Simulation summary

According to r2SCAN, Rb2PbBi2 (space group Ibam, no. 72) (spin polarization neglected) has a density of 5.54 g/cm³ and a cohesive energy of 2.10 eV/atom.
According to HSE06, I-AuBr (space group I41/amd) has a computed band gap of 2.6 eV.
According to r²SCAN+rVV10, K3LuI6 (space group C2) has a density of 3.85 g/cm³, an energy above competing phases of 29 meV/atom and a cohesive energy of 3.21 eV/atom.
According to HSE06, CsLaTiO4 (space group P4/nmm, no. 129) has a computed band gap of 4.0 eV.
At the r²SCANh level, RbTaO3 (space group R3m) shows a computed least direct gap of 4.36 eV, a computed band gap with spin-orbit coupling of 3.62 eV, a density of 7.93 g/cm³ and an energy above competing phases of 25 meV/atom.
According to r2SCAN, Ag2TcF6 (space group P4_2/mnm, no. 136) has a computed band gap of 2.2 eV.
According to r2SCAN, TiIrH (space group P4/mmm, no. 123) has a largest atomic moment of 0.37 μB, a magnetisation of 0.00 T, a size of the spin polarisation at Fermi level of 0.0 % and a lead of parallel spins over the best other order of -10 meV per magnetic atom.
According to r2SCAN, SrCdSnO4 (space group P21/c) has a volume of 13 Å³ per atom.
At the HSE06 level, rubidium hexafluoroplumbate(IV) (space group Fm-3m, no. 225) shows a computed band gap of 5.6 eV.
According to r2SCAN, PdAu2Bi3 (space group Cmcm, no. 63) has a magnetic moment of 0.0 μB per atom.
As measured, CoO(OH) (P63/mmc) has a volume of 7.77 Å³/atom (diffraction). According to r²SCAN+rVV10, cobalt(III) oxyhydroxide (space group Pmn2_1, no. 31) has a volume of 7 Å³ per atom.
According to PBE, Ba2OsN4 (space group C2/m, no. 12) has a volume of 19 Å³ per atom.